* magnesium silicon arsenide (MgSiAs2) in Pna21, #33: DFT-r2SCAN hole effective mass m_h* harmonically averaged over directions 0.340 mₑ
* Na2YBiSe4 in P2/m, #10: DD-PBE0 theoretical band gap E_g 2.41 eV
* HfPt5Al4 in P4/mmm, #123: vdW-DF2 enthalpy of formation -0.91 eV/atom
* SrPdF6 in Fm-3m, #225: r²SCAN+D3(BJ) theoretical band gap E_g 2.71 eV
* MgScTa in I4mm, #107: DFT-PBEsol compression modulus 76 GPa
* indium monosulfide (InS) in R-3m, #166: rev-vdW-DF2 (remark: without LO-TO splitting) highest phonon wavenumber at q = 0 (without LO–TO splitting) 285 cm^-1 [experiment: InS (Pnnm): highest zone-centre phonon 317.6 cm⁻¹ (single crystal, 300 K, Raman scattering)]
* In2BAl2N5 in R3m, #160: DFT-r2SCAN wavenumber of the lowest-lying optical phonon at the Brillouin zone centre (negative if imaginary) -136.8 cm^-1
* TaRhAuMn in I-4m2, #119: MACE-MPA-0 (machine-learned potential) VRH shear modulus G 62.62 GPa, Hill Young's modulus E_H 168.2 GPa, maximum phonon frequency at Γ (simulation cell) 194.6 cm^-1, VRH Poisson's ratio 0.343